Simulation summary

compound & symmetry & case & theory & remark & result & experiment \\
\hline
Y2Sc2InN5 & No. 8 & - & DFT (PBEsol) & - & harmonic average of the effective mass of holes over crystal directions 0.463 m_0 & - \\
SiGe & Cm & - & SevenNet-0 (machine-learned potential) & - & V/N 21.9 Å³ per atom & - \\
Sc3BTl & No. 221 & - & DFT (PBEsol) & doubtful: differences from other cells or methods may come from unequal k-meshes, smearings or other settings & longitudinal wave velocity of the polycrystalline aggregate 5.238 km/s; transverse sound velocity vt of the polycrystalline aggregate 3.163 km/s; Debye temperature from elastic wave velocities 384.6 K & - \\
Al2TeSe & No. 160 & - & r2SCAN+D3(BJ) & - & harmonic average of the effective mass of holes over crystal directions 0.368 m_0 & - \\
α-cobalt metal & No. 194 & +2% [0001] uniaxial strain & DFT-LDA & - & net spin moment 1.54 μ_B/atom & unstrained Co (hexagonal, P63/mmc): saturation moment per atom = 1.715 μB (near 0 K) \\
RuMoN2 & R-3m & at 8 GPa & DFT-LDA & - & density of states within about 0.2 eV of the Fermi energy 0.654 states/eV per atom; mean Fermi velocity ⟨vF⟩ 4.862 10⁵ m/s & - \\
LuGaO3 & No. 140 & - & DFT (PBE) & - & a-axis length 5.383 Å; c 7.564 Å; ρ_calc 8.869 g/cm3; average nearest-neighbor distance 2.014 Å & LuGaO3 (phase not stated): density = 8.8 g/cm³ \\
InAlN2 & No. 156 & - & revTPSS & - & V/N 13.1 Å³ per atom & - \\
AlN (aluminium nitride) & - & biaxially strained by +1% in the (10-10) plane & MEAM (force field) & - & V/N 10.5 Å³ per atom & unstrained AlN (P63mc): volume = 10.43 Å³/atom (diffraction) \\
Ba3HfO5 & I4/mcm & - & DFT (PBE) & - & calculated Eg 2.69 eV & - \\
Pb2SnTiO6 & No. 225 & - & LDA+U & - & harmonic average of the effective mass of holes over crystal directions 0.515 m_0; Hill shear modulus 72.74 GPa; Young's modulus E in the Hill approximation 193.5 GPa; relative energy vs. the P4mm polymorph 2.33 meV per atom & - \\
C3Si5 & No. 15 & - & DFT (PBE) & - & formation enthalpy 0.15 eV/atom & - \\
MnCoPdNi & No. 25 & - & DFT (PBE) & - & density of states within about 0.2 eV of the Fermi energy 0.741 states/eV per atom; mean Fermi velocity ⟨vF⟩ 3.014 10⁵ m/s; spin polarisation near the Fermi level -55.74 %; maximum site-projected spin moment 3.382 μ_B & - \\
β′-MgAg & - & - & AM05 & - & V/N 17.9 Å³ per atom & volume = 18.00 Å³/atom (diffraction) \\
LiBiO3 (lithium bismuthate) & No. 167 & - & PBE0@PBE & - & calculated smallest direct gap 2.148 eV & LiBiO3 (Pccn): optical gap = 1.8 eV (diffuse reflectance) \\
V4GaS8 & F-43m & - & DFT (PBEsol) & - & a-axis length 9.583 Å; ρ_calc 3.999 g/cm3; average nearest-neighbor distance 2.289 Å; shortest V–neighbor distance in the first coordination shell 2.290 Å; maximum distance from V to its first-shell neighbors 2.495 Å & a = 9.661 Å (diffraction) \\